DFT results

According to DFT (PBEsol), ordered Ba0.5Sr0.5ZrO3 [Amm2] (uniaxial strain ε = +2.4% along [001]) (remark: doubtful) has a hole mass (harmonic mean over directions) of 1.484 m_e.
According to revPBE+D3(BJ), AuITe [P21/c] ((010)-plane biaxial strain: +3%) (remark: doubtful: it includes the strain energy of another functional's geometry) has an energy relative to the unstrained cell of 8.748 meV/atom.
According to DFT (PBE), tetragonal perovskite lead titanate has a volume of 14.1 Å³ per atom. When it is measured, the volume is 12.67 Å³/atom (158 K, diffraction).
According to r2SCAN meta-GGA, ordered In0.5Ga0.5P [Cm] (P = 2 GPa) has a hole mass (harmonic mean over directions) of 0.219 m_e.
According to WC, ordered Ga0.5Al0.5N [P3m1] (+3% (0001) biaxial strain, out-of-plane dimension fixed) has a calculated smallest direct gap of 2.378 eV.
At the MACE-MPA-0 (machine-learned potential) level, a 2D form of ClInPTa (+1.5% in-plane biaxial strain) shows a lowest optical phonon at the zone centre (negative if imaginary) of 22.88 cm⁻¹.
At the DFT (PBEsol) level, As2CaMg2 [P-3m1] shows a volume of 22.9 Å³ per atom. Experiment gives As2CaMg2 (P-3m1) a volume of 23.26 Å³/atom (diffraction).
According to LDA (VWN), TaPtS4 [P2/m] (at 1.5 GPa) has a calculated band gap of 0.00 eV.
At the HSE06 hybrid DFT level, Li2TaNbO6 [R3] shows a calculated band gap of 5.06 eV.
According to HSE06 hybrid DFT, ZrSn4S8Se2 [P3m1] has a calculated band gap of 1.29 eV.
According to GLLB-SC, Li2S [P42/mnm] has a hole mass (harmonic mean over directions) of 0.966 m_e.
According to PET-OMat-S (machine-learned potential), LiFePO4 [Pnma] (+1% biaxial strain in the (001) plane, other dimensions held) has an energy relative to the unstrained cell of 1.386 meV/atom and a mean in-plane stress, positive in tension of 2.027 GPa.